Calculated properties

compound	symmetry	case	theory	remark	result	measured
delta-HfN	-	-	PBE	without LO-TO splitting	highest Γ-point phonon frequency 486 cm^-1	-
MnAsO4F	Pnma	-	PBE+U	-	ΔH_f -1.78 eV per atom	-
β′-AgMg	-	-	PBE	-	compression modulus 64 GPa	bulk modulus = 66.2 GPa (single crystal, 250 K, adiabatic)
ordered NiP0.5As0.5	C2/m	(100) in-plane biaxial strain of +0.8%	SevenNet-l3i5 (machine-learned potential)	-	E(ε) − E(0) 1.143 meV per atom; mean in-plane stress σ_∥ (positive = tensile) 1.707 GPa	-
ordered W0.5Mo0.5Al5	P312	4 GPa	PET-OMat-S (machine-learned potential)	-	volume per atom 15.0 A^3/atom	-
HfNiGeSi	Pm	+2.4% biaxial strain in the (001) plane	PET-OMat-S (machine-learned potential)	-	E(ε) − E(0) 7.836 meV per atom; mean in-plane stress σ_∥ (positive = tensile) 3.035 GPa	-
Au2Ag	Cmcm	(001)-plane biaxial strain: +1%, cell clamped out of plane	PBE	doubtful	E(ε) − E(0) 2.792 meV per atom	-
Te-I	-	(0001) in-plane biaxial strain of +1%	GW (G0W0@PBE)	-	calculated direct band gap 0.581 eV	unstrained Te (P3121): band gap = 0.33 eV (0 K, direct)